First-principles data

TiCo4Ga [#216]
functional: r²SCAN
remark: doubtful
formation enthalpy: -0.18 eV/atom

MgSnN2 [#156]
functional: HSE06
calculated minimum direct energy gap: 0.740 eV
observed: MgSnN2 (alloy, Fm-3m): band gap 2.3 eV

Ru2CoAl3 [Cmmm]
functional: LDA
V/N: 12.4 Å3/atom

SnB2TiSe6 [#148]
functional: revTPSS
formation enthalpy: -0.36 eV/atom

MgZnO2 [Pmn21], +1.6% biaxial strain in the (001) plane
functional: optPBE-vdW
strain energy: 2.765 meV/atom
avg. in-plane stress (+ = tension): 2.172 GPa

K4CdAs2 [#166], at 2 GPa
functional: PBEsol
hole effective mass mh* harmonically averaged over directions: 1.926 m0

InAlP2 [#25]
functional: HSE06
calculated minimum direct energy gap: 2.189 eV
observed: Al0.5In0.5P (alloy, F-43m): smallest direct gap 2.69 eV (film, 5 K)

SiGeO4 [#1], +0.5% biaxial strain in the (100) plane
functional: r²SCAN
calculated VBM–CBM gap: 5.15 eV